Calculated properties

Q: What does HSE06@PBE give for high-temperature clinoenstatite (magnesium metasilicate)?
A: The theoretical band gap is 6.4 eV.
Measurements on MgSiO3 (enstatite, Pbca) find a band gap of 8.8 eV (300 K, normal-incidence specular reflectance).

Task: estimate the AM05 result for TlYS₂ (space group R3̄m, rhombohedral) (same cell size and shape as TlBiS₂).
Answer: theoretical band gap 1.6 eV

Task: estimate the SCAN result for WMo (space group Cmme, orthorhombic).
Answer: theoretical band gap 0.0 eV

Task: estimate the MACE-MPA-0 (machine-learned potential) result for barium metatitanate (space group Amm2, orthorhombic) (at p = 5 GPa).
Answer: volume 13 Å3/atom
As measured, BaTiO3 (Amm2) at ambient pressure has a volume of 12.87 Å³/atom (diffraction).

Task: estimate the r2SCAN meta-GGA result for a sheet of MoReS₄ (remark: doubtful: it includes the strain energy of another functional's geometry).
Answer: enthalpy of formation -0.6 eV/atom

Q: What does DFT (PBE) give for α-trisilicon tetranitride (under biaxial strain of -2.25% in the (0001) plane)?
A: The theoretical band gap is 5.1 eV.
In experiments on unstrained Si3N4 (P31c), the optical gap is 5.6 eV (powder, diffuse reflectance edge).

Q: What does HSE06@PBE give for rhombohedral silver bismuth diselenide (-1.5% [0001] uniaxial strain)?
A: The theoretical direct band gap is 1.236 eV.

Q: What does DFT (PBEsol) give for Nb₂SnGeO₈ (space group Cmm2, orthorhombic)?
A: The volume is 12 Å3/atom.

Q: What does DFT (PBE) give for PdNi₃In₂ (space group P6̄m2, hexagonal) (under biaxial strain of -1% in the (0001) plane)?
A: The density of states N(E) averaged over approximately EF ± 0.2 eV is 0.827 states/eV per atom.

Q: What does rev-vdW-DF2 give for GaVSn₂ (space group R3m, rhombohedral)?
A: The mass density is 7.065 g/cm³, the mean NN distance is 2.824 angstrom, the cell parameter a is 3.076 angstrom, the c-axis length is 30.81 angstrom and the d_avg (Sn site to first-shell neighbours) is 3.169 angstrom.

Q: What does DFT (PBEsol) give for InGaNSb (space group Pmm2, orthorhombic)?
A: The volume is 21 Å3/atom.

Task: estimate the revTPSS result for Cd3Hg3S4Se2 (space group P3m1).
Answer: theoretical band gap 0.0 eV

Task: estimate the SevenNet-l3i5 (machine-learned potential) result for ThMnSe₃ (space group Cmcm, orthorhombic) (remark: not the ground state).
Answer: volume 24 Å3/atom
Experiment gives ThMnSe3 (Cmcm) a volume of 23.95 Å³/atom (diffraction).

Task: estimate the DFT (PBEsol) result for indium monoantimonide (+2.4% [111] uniaxial strain).
Answer: energy difference ΔE with respect to the unstrained lattice 4.072 meV atom⁻¹ and applied uniaxial stress (σ > 0 for tension) 1.605 GPa

Q: What does DFT (PBEsol) give for Ta₂S₅ (space group Cmmm, orthorhombic)?
A: The density of states N(E) averaged over approximately EF ± 0.2 eV is 0.534 states/eV per atom.

Q: What does r²SCAN+rVV10 give for Sn₂Ge₂SSe₃ (space group Pm, monoclinic)?
A: The cell parameter a is 4.571 angstrom, the b-axis length is 3.914 angstrom, the c-axis length is 11.16 angstrom, the mass density is 5.421 g/cm³, the mean NN distance is 2.581 angstrom and the ∠(a, c) of the conventional cell is 90.00 deg.